Computed values

Task: estimate the GGA-PBEsol result for intermetallic Ta3VMo2 (P4/mmm, No. 123).
Answer: resistivity times mean free path, ρλ (in the basal plane) 5.262 10⁻¹⁶ Ω m², resistivity times mean free path, ρλ (along c) 7.966 10⁻¹⁶ Ω m², Poisson's ratio (Hill average) 0.364, longitudinal speed of sound in a polycrystal 4.840 km/s, transverse speed of sound in a polycrystal 2.235 km/s and elastic Debye temperature 297.4 K

Task: estimate the vdW-DF-cx result for In2GaAl2P5 (I-4m2) (remark: doubtful: it includes the strain energy of another functional's geometry).
Answer: energy of formation -0.37 eV/atom

Task: estimate the r²SCAN result for TiGeO4 (I-4m2, No. 119).
Answer: shear modulus (Hill average) 78.67 GPa, Young's modulus (Hill average) 209.1 GPa, highest zone-centre vibration of the computed cell 833.6 cm⁻¹, energy of mixing from TiO2 and GeO2 in the I41/amd structure 14.78 meV/atom, Poisson's ratio (Hill average) 0.329 and longitudinal speed of sound in a polycrystal 8.170 km/s

Task: estimate the HSE12+SOC result for BaSrCuZn (R3m).
Answer: volume 36.7 Å³/atom

Q: What does r²SCAN give for Rh2CdAu3Zn6 (I4mm)?
A: The density is 11.91 g/cm³, the mean distance to the nearest neighbour is 2.653 Å, the lattice constant a is 4.295 Å, the lattice constant c is 19.67 Å, the mean distance from Au to its 14 nearest neighbours is 2.921 Å and the mean distance from Cd to its 14 nearest neighbours is 2.950 Å.

Q: What does WC give for WPtRh (I4mm)?
A: The volume is 14.8 Å³/atom.

Q: What does HSE give for the cobalt gallium selenide CoGa2Se4 (I-42m, No. 121) (+1.5% biaxial strain in the (001) plane)?
A: The calculated band gap is 2.22 eV.

Task: estimate the GGA-PBEsol result for In3Ga2AsP4 (R3m, No. 160).
Answer: energy of formation -0.23 eV/atom

Task: estimate the DFT-LDA result for intermetallic ZrTi2CdIn2 (I4/mmm, No. 139).
Answer: density of states within about 0.4 eV of the Fermi level 0.938 states/eV per atom

Task: estimate the r²SCAN result for Li2CdSnSe2Te2 (C2, No. 5).
Answer: energy of formation -0.80 eV/atom

Task: estimate the GGA-PBEsol result for the lanthanum tantalum telluride LaTaTe4 (Cmc2_1, No. 36) (remark: doubtful: it relaxed to a cell whose proportions differ from the given one's by over 8%).
Answer: volume 30.6 Å³/atom

Task: estimate the r²SCAN result for intermetallic CaY2Ru (P4/mmm, No. 123).
Answer: volume 28.5 Å³/atom

Q: What does HSE give for W3Mo3Rh2 (P-4m2)?
A: The calculated band gap is 0.00 eV.

Q: What does optB88-vdW+SOC give for the lithium ruthenium fluoride LiRuF6 (P312, No. 149)?
A: The largest spin moment on one atom is 2.048 μB and the largest orbital moment on one atom, in size is 0.039 μB.

Q: What does vdW-DF2 give for NaBaScWO6 (F-43m, No. 216)?
A: The bulk modulus is 140 GPa.

Task: estimate the r²SCAN result for BiSbO3 (Pna21) (+3% uniaxial strain along [100]).
Answer: lowest optical phonon at the zone centre (negative if imaginary) 34.64 cm⁻¹, mean electronic relative permittivity 4.943 and long-wavelength refractive index (mean over directions) 2.223

Task: estimate the WC result for Hg5S4Se (Cm, No. 8) (remark: doubtful: it includes the strain energy of another functional's geometry).
Answer: energy of formation -0.27 eV/atom

Task: estimate the HSE result for intermetallic YMgAl (Imma, No. 74).
Answer: energy of formation -0.33 eV/atom

Task: estimate the GGA-PBEsol result for the lanthanum zinc silicide LaZnSi (P6_3/mmc, No. 194).
Answer: energy of formation -0.66 eV/atom

Q: What does GW (G0W0@r²SCAN) give for ZrSe2 (Pbca)?
A: The calculated band gap is 1.31 eV.
Measurements on ZrSe2 (P-3m1) find a band gap of 1.12 eV (single crystal, optical absorption).

Q: What does r²SCAN+rVV10 give for the palladium nickel arsenide PdNiAs (P-62m, No. 189)?
A: The volume is 13.6 Å³/atom.

Q: What does r²SCAN+rVV10 give for tin(II) bromide (C2/m, No. 12) (at 8 GPa)?
A: The longest distance from Sn to its first shell of neighbours is 2.916 Å and the change in volume is -18.33 %.

Q: What does mBEEF give for L21 TaFe2Al?
A: The volume is 12.4 Å³/atom.

Task: estimate the GGA-PBEsol result for the sodium lanthanum gold phosphide NaLaAuP (F-43m, No. 216).
Answer: bulk modulus 65 GPa